First-principles data

We ran PBE0 on gillespite (BaFeO₁₀Si₄) and found that its spin moment of Fe is 3.46 μB. In experiments on Cl6Cs2FeNa (Fm-3m), the ordered moment is 3.4 μB (for Fe, 1.5 K, neutron powder diffraction). We ran r²SCAN+U+rVV10 on double perovskite Cl₆Cs₂FeNa and found that its spin moment of Fe is 4.09 μB.